When Ge5Si3 [P3m1] (-0.8% uniaxial strain along [11-20]) is calculated with PBEsol0, the calculated E_g is 1.32 eV.
We ran HSE06 on cubic calcium zirconium trioxide [Pm3̄m] and found that its calculated E_g is 4.90 eV.
When unstrained HgGa2Se4 (I-4) is measured, the band gap is 1.8 eV (powder, 295 K, diffuse reflectance). We ran PBEsol on defect chalcopyrite mercury selenogallate (-3% biaxial strain in the (110) plane) and found that its calculated E_g is 0.80 eV.
We ran PBEsol on PbSn2SSe2 [P-3m1] (-3.6% biaxial strain in the (11-20) plane) and found that its calculated E_g is 0.00 eV.
When Ca₃Ti₂SnO₉ [Amm2] is calculated with LAK, the calculated E_g is 3.01 eV.
Experimentally, unstrained PbTe (rock salt, Fm-3m) has a band gap of 0.31 eV (300 K). We ran LDA on rock-salt lead monotelluride [Fm3̄m] (+2.4% biaxial strain in the (111) plane) and found that its calculated E_g is 0.27 eV.
When InGaAlP₃ [Imm2] (on the lattice of InGaAlAs3) is calculated with HSE06@PBE, the calculated E_g is 1.58 eV.
We ran PBEsol on Ga₄P₂SbAs [Cm] (+1.2% biaxial strain in the (001) plane) (remark: doubtful: the gap is so narrow that the bands may be crossed or inverted) and found that its calculated E_g is 0.06 eV.
We ran HSE06 on double perovskite Cs₂CuBiCl₆ [Fm3̄m] (at 4 GPa) and found that its calculated E_g is 2.08 eV.
When MgGeNP [P3m1] (+1% uniaxial strain along [11-20]) is calculated with HSE06@PBE, the calculated E_g is 2.03 eV.
When GaCl2 [Pnna] (+3% biaxial strain in the (001) plane, other dimensions held) is calculated with HSE06@PBE, the calculated E_g is 4.84 eV.
Experimentally, Se (P3121) has a band gap of 1.8 eV (grey (trigonal)). When trigonal Se [P3121] is calculated with HSE06@PBE, the calculated E_g is 1.68 eV.